Simulation summary

- monoclinic Pd3PtIn4 intermetallic (#6): DFT (r2SCAN) near-Fermi-level density of states (DOS, window half-width ≈ 0.2 eV) 0.403 states/eV per atom
- Cs2MoO2S2 (C2/c), -3.6% biaxial strain in the (001) plane: vdW-DF V/N 28.5 Å³/atom
- trigonal MgH2CdO2Cl2 (#156): DFT-LDA average high-frequency dielectric constant 3.319, polarization-averaged long-wavelength refractive index 1.822, linear birefringence (e-ray index minus o-ray index) -0.066
- aluminum arsenide (AlAs): PET-OMAD-S (machine-learned potential) Vickers hardness (empirical model) 5.518 GPa, isotropic aggregate VP 5.607 km/s, aggregate shear-wave velocity VS 3.145 km/s, θD^el 366.9 K [experiment: Knoop hardness = 5 GPa, longitudinal speed of sound = 5.7 km/s (approximate, derived from GaAs/AlAs superlattice line frequencies with elastic model, along growth axis, Raman folded acoustic phonons), Debye temperature = 416 K (single crystal)]